DFT results

Al2SmEu (space group #57)
functional: PBE+U
volume: 26.1 A^3/atom

InAlO3 (space group R3m), -0.8% uniaxial strain along [0001]
functional: SevenNet-l3i5+D3(BJ) (machine-learned potential)
volume: 11.0 A^3/atom

2H-PbI2 (space group #164)
functional: rev-vdW-DF2
volume: 42.4 A^3/atom
expt.: volume = 41.79 Å³/atom (diffraction)

Co3WLi2O8 (space group #9)
functional: PBE+U
volume: 10.6 A^3/atom